Simulation summary

crystal; symmetry; case; theory; computed VBM–CBM gap [eV]; lab value
NiFe3O6; R3; -; PW91; 0.00; -
HfNCl; #166; (0001) biaxial strain, ε = +0.8%; PBE+D3(BJ); 2.18; unstrained HfNCl (β, R-3m): band gap 3.5 eV (indirect, approximate)
Ga₄SeS₃; -; 2D sheet, ΔL/L_0 = +1.6% along the in-plane direction orthogonal to a shortest lattice vector, other dimensions clamped; HSE06@PBE; 2.91; -
zinc-blende AlP; #216; (111) biaxial strain, ε = -0.8%; HSE06; 2.32; unstrained AlP (F-43m): band gap 2.45 eV (300 K, indirect absorption edge)
antiperovskite La₃AlC; -; (001) biaxial strain, ε = +3%; PBEsol+SOC; 0.00; -
WVO₄; #65; uniaxial [010] strain of +1%, laterally clamped; PBE; 0.00; -
Be₁₂Pt; #139; ε_[001] = +2.25%, uniaxial; LDA; 0.00; -
HfSn₃O₈; #6; in the HfTi₃O₈ lattice; PBE0; 4.50; -
CoNiGe; P3m1; on the lattice of PdNiGe; PBE; 0.00; -
Sc₂O₂Se; #139; -; HSE06; 2.05; -
ZnTlGaO₄; #160; -; HSE03; 1.55; -
Ba2ScNbO6; P4/mmm; -2% biaxial strain in the (001) plane; optB88-vdW; 0.53; -